Calculated properties

crystal & symmetry & expt. & theory & result \\
\hline
defect stannite ZnIn$_{2}$Se$_{4}$ & I$\bar{4}$2m & - & r2SCAN+rVV10 & hydrostatic pressure coefficient of the energy gap 34.3 meV/GPa; calculated bandgap volume deformation potential α$_{V}$ -1.34 eV; calculated slope of the minimum direct gap vs. ln(V/V$_{0}$) -1.34 eV; bulk modulus −V(∂P/∂V) 39.2 GPa \\
HfTaRu$_{2}$ & Fm$\bar{3}$m & - & DFT (r2SCAN) & Hf-5d N(E$_{F}$) per eV per Hf atom 0.40; Ta-5d N(E$_{F}$) per eV per Ta atom 0.78; Ru-4d N(E$_{F}$) per eV per Ru atom 0.84 \\
LiCrSi$_{2}$O$_{6}$ & P2$_{1}$/c & LiCrSi2O6 (C2/c): volume = 10.15 Å³/atom (335 K, diffraction) & r2SCAN+U & mean atomic volume 10 Å³/atom \\
YCoCuGe$_{2}$ & I$\bar{4}$m2 & - & DFT (r2SCAN) & Y 4d PDOS per atom integrated over occupied states 2.2; centre of gravity of the occupied Y 4d states with respect to the Fermi energy -2.82 eV; Co 3d PDOS per atom integrated over occupied states 7.8; centre of gravity of the occupied Co 3d states with respect to the Fermi energy -2.39 eV; Cu 3d PDOS per atom integrated over occupied states 9.7; centre of gravity of the occupied Cu 3d states with respect to the Fermi energy -3.83 eV \\
Ba$_{4}$Au$_{5}$Ge$_{3}$ & Cm & - & DFT (r2SCAN) & mean atoms-in-molecules (AIM) basin volume for Ba 26.6 Å³; mean atoms-in-molecules (AIM) basin volume for Au 29.5 Å³; mean atoms-in-molecules (AIM) basin volume for Ge 25.0 Å³ \\
C11H14ClNO & P-1 & - & r2SCAN+rVV10 & H–N nearest-neighbor distance 1.02 Å; C–H nearest-neighbor distance 1.08 Å; C–O nearest-neighbor distance 1.24 Å; shortest C–C distance 1.39 Å; C–Cl nearest-neighbor distance 1.74 Å \\
Re$_{2}$OBr$_{8}$ & P$\bar{1}$ & - & r2SCAN+rVV10 & Re-site V$_{zz}$ 4.77 ×10²¹ V/m²; quadrupole asymmetry parameter for rhenium 0.29; absolute value of the nuclear quadrupole coupling constant of rhenium 224 MHz; maximum rhenium nuclear quadrupole resonance (NQR) frequency 66.1 MHz; O-site V$_{zz}$ 3.08 ×10²¹ V/m²; quadrupole asymmetry parameter for oxygen 0.33 \\
Li$_{4}$CuAt$_{5}$ & R3m & - & r2SCAN shifted to the HSE06 gap+SOC & refractive index at 589 nm (E ⊥ c) 2.31; refractive index along the c axis at 589 nm 2.09 \\